DFT results

With MACE-MPA-0 (machine-learned potential), we obtain for Ca2HfPbO6 in P21/c a V/N of 13.5 Å^3/atom.
With PBEsol, we obtain for SrYSe2F in P4/nmm a V/N of 23.5 Å^3/atom.
Calculations on La2FeAlC in P4/mmm with PBEsol yield a V/N of 20.6 Å^3/atom.
With LDA, we obtain for hcp Ba in P63/mmc a V/N of 53.1 Å^3/atom. When Ba (Im-3m) is measured, the volume is 63.44 Å³/atom (300 K, diffraction).
Calculations on AlBN2 in P-4m2 with PET-OMat-S (machine-learned potential) yield a V/N of 8.1 Å^3/atom.
Calculations on MnN in I4/m with MACE-MPA-0 (machine-learned potential) yield a V/N of 11.0 Å^3/atom.
With SevenNet-0+D3(BJ) (machine-learned potential), we obtain for Zn8Se4TeS3 in R3m a V/N of 22.1 Å^3/atom.
With EAM (force field), we obtain for Pt2Au in I4/mmm a V/N of 16.4 Å^3/atom.
Calculations on Sc2RuAl3 in P63/mmc with PBEsol yield a V/N of 16.9 Å^3/atom.
Calculations on Pt8In in I4/mmm with N12 yield a V/N of 15.6 Å^3/atom.
Calculations on CdZn2SSe2 in Cm with r2SCAN yield a V/N of 23.4 Å^3/atom.
With SCAN+rVV10, we obtain for HfZrMoS6 in P312 a V/N of 20.5 Å^3/atom.
Calculations on Al5GaP5As in P1 with r²SCAN+D3(BJ)-ATM yield a V/N of 20.7 Å^3/atom.
With SevenNet-0 (machine-learned potential), we obtain for Cd8SeTe7 in Pmm2 a V/N of 35.6 Å^3/atom.
Calculations on Mg6Pd5Sn in Immm with r²SCAN+D3(BJ)-ATM yield a V/N of 16.5 Å^3/atom.
Calculations on CdCuSi2P4 in I-4 with PET-OMAD-S (machine-learned potential) yield a V/N of 19.1 Å^3/atom.
Calculations on Zr2WGe2 in P4/mbm with r2SCAN yield a V/N of 17.8 Å^3/atom.
With r2SCAN, we obtain for Ba4PdRh7Cd4 in Cm a V/N of 25.6 Å^3/atom.
With HSE06, we obtain for Li6UO6 in R-3m a V/N of 11.3 Å^3/atom. In experiments on it, the volume is 11.35 Å³/atom (diffraction).
Calculations on Na3TeH in Pm-3m with OFR2 yield a V/N of 20.0 Å^3/atom.
With PET-MAD-S 1.6 (machine-learned potential), we obtain for Sn5Se5S in C2/m a V/N of 27.1 Å^3/atom.
With PBEsol, we obtain for BaSrPt4GeSb3 in I212121 a V/N of 22.4 Å^3/atom.
With Stillinger-Weber (force field), we obtain for Zn5Se2Te3 in Imm2 a V/N of 26.1 Å^3/atom.
Calculations on Zr6Ru2LiZn3 in I4mm with r²SCAN+SOC yield a V/N of 18.0 Å^3/atom.
With r2SCAN, we obtain for SnPbGe4Si10 in Amm2 a V/N of 22.5 Å^3/atom.
With PBEsol, we obtain for BeZn2Te3 in Imm2 a V/N of 25.8 Å^3/atom.
With PET-OMat-S (machine-learned potential), we obtain for Nb6Mo5Co in Immm a V/N of 16.6 Å^3/atom.
With r²SCAN+SOC, we obtain for TaPt2 in I4/mmm a V/N of 16.1 Å^3/atom. Experiment gives TaPt2 (Cmcm) a volume of 15.90 Å³/atom (diffraction).
Calculations on AgBO2 in C2/c with rev-vdW-DF2 yield a V/N of 12.3 Å^3/atom.
With HSE06, we obtain for SrNi2F6 in P-31m a V/N of 14.0 Å^3/atom.
With MACE-MPA-0 (machine-learned potential), we obtain for FeIrMnAl in F-43m a V/N of 13.4 Å^3/atom.
With MACE-MPA-0+D3(BJ) (machine-learned potential), we obtain for Mg2SeI2 in R-3m a V/N of 27.3 Å^3/atom.